First-principles data

PBE+D3(BJ) gives cubic BaB₆ [Pm-3m, No. 221] (under biaxial strain of -1.2% in the (110) plane) an average volume per atom of 11 A^3/atom. In experiments on unstrained BaB6 (Pm-3m), the volume is 11.11 Å³/atom (diffraction).
DFT-PBEsol predicts that MoRh [R-3m] has an average volume per atom of 14 A^3/atom.